Calculated properties

DFT (PBEsol) gives ScRhAu₂ [P4/mmm] (+3% uniaxial deformation along [110]) a volume of 16.3 Å³ per atom.
hybrid DFT (HSE06) predicts that Ga₄Te₃Se₃ [P1] has a volume of 29.1 Å³ per atom.
DFT (r2SCAN) gives Si₅C₂Ge₃ [R3m] (under 8 GPa) a volume of 15.4 Å³ per atom.
hybrid DFT (HSE06) gives HfTaGe [P4/nmm] a volume of 18.3 Å³ per atom.
DFT (PBEsol) predicts that Ta₂WIr [Fm-3m] has a volume of 16.1 Å³ per atom.
DFT (PBEsol) gives SrNiAgZn2 [Cmcm] a volume of 19.1 Å³ per atom.
DFT (PBEsol) predicts that In2GaAlSb4 [I-4] has a volume of 31.6 Å³ per atom.
DFT (r2SCAN) predicts that Sc₂SeS₂ [Pm] has a volume of 23.0 Å³ per atom.
SCAN gives TiTe3 [P4/mmm] a volume of 28.4 Å³ per atom.
MACE-MPA-0 (machine-learned potential) predicts that LuGeS [P4/nmm] has a volume of 19.4 Å³ per atom.
hybrid DFT (HSE06) gives TiSiC₂ [P3m1] (-1% uniaxial deformation along [0001]) a volume of 11.5 Å³ per atom.
DFT (PBEsol) predicts that InGaB₂N₄ [I-42m] (under biaxial strain of +1.6% in the (110) plane) has a volume of 9.4 Å³ per atom.
DFT (PBEsol) gives MoFe₂Al [Fm-3m] (remark: not the ground state) a volume of 12.1 Å³ per atom.
MACE-MPA-0 (machine-learned potential) gives NbNi₂ [P6/mmm] a volume of 13.2 Å³ per atom.
HISS gives Ta₂Au₃ [Fmmm] a volume of 17.3 Å³ per atom.
PET-OMat-S (machine-learned potential) predicts that Sr2PdO3 [Immm] has a volume of 15.5 Å³ per atom. In experiments on it, the volume is 15.10 Å³/atom (diffraction).